Simulation summary

1. PbBr2 (space group Fm-3m): r2SCAN volume 33.3 Å³ per atom [experimental value: PbBr2 (Pnma): volume = 30.32 Å³/atom (diffraction)]
2. tetragonal BaIrRhP₂ (space group I4̄m2): PET-OMat-S (machine-learned potential) softest optical mode frequency at q = 0 (negative if unstable) 72.11 cm-1
3. In2Ga3AsBi4 (space group R3m): TPSS (remark: doubtful: it includes the strain energy of another functional's geometry) formation enthalpy 0.03 eV per atom
4. monoclinic Na₆Al₂As₃P (space group Cm): r2SCAN+D4 volume 23.3 Å³ per atom
5. monoclinic Sr₂Sb₂O₂S₃ (space group C2/m): BEEF-vdW formation enthalpy -1.64 eV per atom
6. monoclinic K₅AuI₄ (space group C2/m): r2SCAN volume 43.2 Å³ per atom
7. cubic ordered YSe₀.₇₅S₀.₂₅ (space group Pm3̄m): revTPSS formation enthalpy -1.96 eV per atom
8. TaPt2 (space group I4/mmm): PET-MAD-S 1.6 (machine-learned potential) volume 16.2 Å³ per atom [experimental value: TaPt2 (Cmcm): volume = 15.90 Å³/atom (diffraction)]
9. monoclinic CsNa₂SbSeS₃ (space group Cm): SOGGA11 (remark: doubtful: it includes the strain energy of another functional's geometry) formation enthalpy -0.60 eV per atom
10. CaMg2PAs (space group P3m1): PET-OMAD-S (machine-learned potential) second-order elastic constant C44 42.97 GPa, ν (Hill average) 0.212, polycrystalline P-wave velocity 5.938 km s⁻¹, isotropic aggregate VS 3.589 km s⁻¹, θD^el 421.6 K
11. orthorhombic KMg₂InSe₂S₂ (space group Fmm2): HSE06 computed bandgap 2.92 eV
12. monoclinic CdHg₂BeS₄ (space group Cm): r2SCAN+rVV10 conduction-band effective mass 0.14 m₀
13. tetragonal Na₂Bi₂O₂SSe (space group P4mm), +0.75% uniaxial strain along [001]: BLYP volume 20.8 Å³ per atom
14. cubic Ca₂Sc₆O (space group Fm3̄m): MACE-MPA-0 (machine-learned potential) bulk elastic modulus 47 GPa
15. rhombohedral Ba₂LaBiO₆ (space group R3̄): TM (remark: doubtful) reciprocal of the direction-averaged inverse hole effective mass 1.543 m₀
16. LuSbO4 (space group P2/c): AM05 conduction-band effective mass 0.35 m₀
17. triclinic InPSSe₃ (space group P1): r2SCAN low-frequency dielectric constant 9.3
18. Mg3CdSSeTe2 (space group Cm), at 3 GPa: HSEsol computed minimum direct band gap 2.395 eV
19. orthorhombic YMoN₃ (space group Cmcm): PBEsol (remark: doubtful) reciprocal of the direction-averaged inverse hole effective mass 0.663 m₀
20. MgZr3As (space group Pm-3m): PBEsol volume 24.9 Å³ per atom
21. rhombohedral CaCuF₆ (space group R3̄), -1.6% biaxial strain in the (0001) plane: WC (remark: doubtful: the average over energy may be far from the value at the Fermi level itself, and can even change the other way) electronic density of states near the Fermi level (within about 0.2 eV) 0.634 states/eV per atom
22. trigonal ZrPtSe₃Te (space group P3m1): r2SCAN+rVV10 volume 25.0 Å³ per atom
23. rhombohedral Pb₂Sn₂SeTe₃ (space group R3m), +0.5% biaxial strain in the (0001) plane: MACE-MPA-0 (machine-learned potential) (remark: without LO-TO splitting) highest-frequency Γ mode without LO–TO splitting 149 cm-1
24. monoclinic FeRu₃Pt₈ (space group C2/m): AM05 (remark: not the ground state; doubtful: it includes the strain energy of another functional's geometry) RuPt₂–FePt₂ mixing energy (I4/mmm endmembers as reference) 2.696 meV per atom
25. La6Zr3O2 (space group I4/mmm): r2SCAN softest optical mode frequency at q = 0 (negative if unstable) -34.68 cm-1
26. tetragonal VAu₅ (space group P4/mmm): WC (remark: not the ground state; doubtful) electronic density of states near the Fermi level (within about 0.2 eV) 0.666 states/eV per atom
27. palmierite-type Ba₃Nb₂O₈, -3% biaxial strain in the (10-10) plane: LDA volume 16.0 Å³ per atom [experimental value: unstrained Ba3Nb2O8 (R-3m): volume = 17.29 Å³/atom (diffraction)]
28. orthorhombic CaLaIn₄ (space group Imm2), -3% uniaxial strain along [100]: PBEsol softest optical mode frequency at q = 0 (negative if unstable) 35.15 cm-1
29. rhombohedral In₂Al₃As₄Sb (space group R3m): r2SCAN volume 26.3 Å³ per atom
30. trigonal BaCdO₂ (space group P3₁21): BEEF-vdW VRH shear modulus G 17.42 GPa, polycrystalline Young's modulus (Hill) 47.90 GPa, second-order elastic constant C11 93.99 GPa, second-order elastic constant C12 61.48 GPa, second-order elastic constant C13 45.07 GPa
31. orthorhombic Al₃Ti₃In₂ (space group Amm2), on the lattice of Mg3Ti3In2: HSE06 (remark: doubtful: the cells may be in different spin or electronic states, so their differences needn't come from the stated change) magnetic moment per atom 0.02 μ_B/atom
32. 2H-YCuO₂ (space group P6₃/mmc): r2SCAN formation enthalpy -2.64 eV per atom